First-principles data

- Fe₃Ga₄Hf₂ (space group Fmmm, no. 69): DFT (r2SCAN) mean Bader charge on hafnium atoms 1.41 e, mean Bader charge on iron atoms -0.40 e, mean Bader charge on gallium atoms -0.40 e
- LiPr4Ge4 (space group Pnma): hybrid DFT (HSE06) (remark: 4f levels left out) calculated E_g 0.00 eV
- B₃Nb₄Sn (space group P6₃/mmc, no. 194): DFT (r2SCAN) ⟨ε_2^inter⟩ (800–2500 nm) 31
- CuNi₃Sc₂Si₄ (space group P4̄m2, no. 115): DFT (r2SCAN) Sc 3d orbital occupancy per atom 1.9, occupied Sc 3d band center relative to the Fermi level -2.26 eV, Ni 3d orbital occupancy per atom 8.9, occupied Ni 3d band center relative to the Fermi level -2.63 eV, Cu 3d orbital occupancy per atom 9.7, occupied Cu 3d band center relative to the Fermi level -3.96 eV
- Ba₂GaSi (space group P2₁/m, no. 11): DFT (r2SCAN) heat of formation -0.50 eV per atom
- Zr3Au4Ge2 (space group P-62m): DFT (r2SCAN) imaginary part of the interband dielectric function at 0.5 eV 41, imaginary part of the interband dielectric function at 0.75 eV 24, imaginary part of the interband dielectric function at 1 eV 18, imaginary part of the interband dielectric function at 1.25 eV 20, imaginary part of the interband dielectric function at 1.5 eV 21, imaginary part of the interband dielectric function at 2 eV 21
- IrO₄Ru (space group Cmmm, no. 65): hybrid DFT (HSE06) calculated E_g 0.26 eV
- Laves phase Fe₃GeU₂: DFT (r2SCAN) magnetization 0.25 T, spin polarization of the density of states at the Fermi level -44 %; vs experiment: net moment 0.15 μB/atom (roughly, at 10 K, by magnetisation measurements, on a single crystal)
- C₉H₆BrClO (space group P2₁/c, no. 14): r2SCAN+rVV10 hole effective mass along the b axis 6.3 m_0, hole mass 4° off the a-axis 7.2 m_0, effective mass of holes at 4° to the ab-plane normal 20 m_0
- Ac₂At₂Sn (space group R3̄m, no. 166): r2SCAN+rVV10 average volume of actinium atoms by Bader partitioning 29.7 Å3, average volume of tin atoms by Bader partitioning 50.4 Å3, average volume of astatine atoms by Bader partitioning 58.5 Å3
- PdSe₆V₂ (space group C2/m, no. 12): r2SCAN+rVV10 lightness in the CIE L*a*b* color space 71, color coordinate a* 1, CIE 1976 b* coordinate -1, CIELAB chroma C* 2
- CsAg2PS4 (space group I222): r2SCAN + spin-orbit coupling VB spin splitting 0.00 meV, spin-splitting parameter α of the valence band 0.05 eV Å, spin splitting of the conduction band 0.00 meV
- Au₇In₃ (space group P1̄, no. 2): DFT (r2SCAN) density of states at the Fermi level with spin-orbit coupling 0.31 per eV per atom
- Co₂Gd₃Ge₄ (space group C2/m, no. 12): DFT (r2SCAN) volume dependence of the magnetic moment, ∂ln m/∂ln V 0.24, inverse volume compressibility 94.0 GPa
- BiCu₂O₄ (space group Fddd, no. 70): r2SCAN+U N(E_F) 0.27 per eV per atom
- Ba₂In₂Sr (space group P3̄m1, no. 164): DFT (r2SCAN) Drude plasma frequency 0.95 eV, Fermi-surface rms average of v_F 2.72 ×10⁵ m/s, resistivity–mean free path product (ρλ) 172 ×10⁻¹⁶ Ω m², lowest free-carrier plasma energy 0.92 eV, Drude plasma energy (maximum over directions) 0.96 eV, ρλ product along the best axis 167 ×10⁻¹⁶ Ω m²
- IrNiPt₂ (space group Cmmm, no. 65): DFT (r2SCAN) magnetization 0.32 T, spin polarization of the density of states at the Fermi level -13 %
- AsRuSc (space group P6̄2m, no. 189): DFT (r2SCAN) imaginary part of the interband dielectric function at 0.5 eV 7.1, imaginary part of the interband dielectric function at 0.75 eV 8.2, imaginary part of the interband dielectric function at 1 eV 18, imaginary part of the interband dielectric function at 1.25 eV 14, imaginary part of the interband dielectric function at 1.5 eV 17, imaginary part of the interband dielectric function at 2 eV 18
- ErKS₂ (space group R3̄m, no. 166): r2SCAN+rVV10 shifted to the HSE06 gap (remark: 4f levels left out) direct absorption edge (α = 1 μm⁻¹) 4.09 eV, calculated energy difference ΔE (absorption onset minus band gap) 0.83 eV, direct absorption edge (α = 10 μm⁻¹) 4.15 eV, α at 589 nm (direct transitions only) 0.00 per μm, ideal solar conversion efficiency of a 0.5 micron thick PV cell without phonon-assisted absorption 0.0 %
- C₅H₇N₃S (space group P2₁/c, no. 14): r2SCAN+rVV10 hole mass 5° off the a-axis 4.7 m_0, hole effective mass along the b axis 17 m_0, effective mass of holes at 5° to the ab-plane normal 30 m_0
- BaAg2P4 (space group Fddd): DFT (r2SCAN) imaginary part of the interband dielectric function at 0.5 eV 6.0, imaginary part of the interband dielectric function at 0.75 eV 5.3, imaginary part of the interband dielectric function at 1 eV 5.7, imaginary part of the interband dielectric function at 1.25 eV 5.7, imaginary part of the interband dielectric function at 1.5 eV 5.2, imaginary part of the interband dielectric function at 2 eV 5.9
- Zr6Ge2Si (space group P-62m): DFT (r2SCAN) mean atomic volume 20.2 Å³/atom
- Rh₁₂Si₆Sr (space group R3̄m, no. 166): DFT (r2SCAN) N(E_F) 0.50 per eV per atom
- MgSc2MoO6 (space group P1): r2SCAN+U calculated min. direct gap 1.80 eV
- CaLaNiO4 (space group I4mm): r2SCAN+U Drude plasma frequency 2.09 eV, Fermi-surface rms average of v_F 4.08 ×10⁵ m/s, resistivity–mean free path product (ρλ) 48.1 ×10⁻¹⁶ Ω m², lowest free-carrier plasma energy 0.74 eV, Drude plasma energy (maximum over directions) 2.50 eV, ρλ product along the best axis 33.7 ×10⁻¹⁶ Ω m²
- beta-FeMoO4 (space group C2/m): r2SCAN+U bandgap pressure coefficient α_P -47.8 meV/GPa, calculated ∂E_g/∂(ln V) 4.55 eV, calculated change in the smallest direct energy gap per unit volumetric strain 4.55 eV, volume dependence of the magnetic moment, ∂ln m/∂ln V 0.04, inverse volume compressibility 95.3 GPa
- BaPdCu5P2 (space group P4/mmm): DFT (r2SCAN) abs. cross section per particle volume (small sphere in water, 400–700 nm) 20 μm²/μm³, abs. cross section per particle volume (small sphere in water, 700–1350 nm) 7.5 μm²/μm³
- PSn₂Te (space group R3̄m, no. 166): r2SCAN+rVV10 unscreened Drude plasma energy 6.21 eV, minimum Drude plasma frequency over polarization directions 5.54 eV, energy of the lowest-lying plasmon 15.74 eV, localized surface plasmon resonance quality factor −ε_1/ε_2 at 633 nm 0.43, absorptance averaged over the solar spectrum in the opaque limit 32 %, luminous transmittance T_lum for a 10 nm thin film 11 %
- alpha-Cs2CdI4 (space group P21/m): r2SCAN+rVV10 energy separation ΔE to the next valence band 0.02 eV
- Nb₄Ta₄W (space group I4/mmm, no. 139): DFT (r2SCAN) heat of formation -0.03 eV per atom
- AgNi₂Y₂ (space group Cmmm, no. 65): DFT (r2SCAN) EFG tensor eigenvalue V_zz for Ag -10.8 ×10²¹ V/m², EFG asymmetry (Ag) 0.30
- RbK2Tl3I6 (space group C2/m): r2SCAN+rVV10 EFG tensor eigenvalue V_zz for Rb -0.54 ×10²¹ V/m², EFG asymmetry (Rb) 0.18, absolute value of eQV_zz/h at the rubidium nucleus 1.73 MHz, highest ν_NQR(Rb) 0.870 MHz, EFG tensor eigenvalue V_zz for K -0.19 ×10²¹ V/m², EFG asymmetry (K) 0.15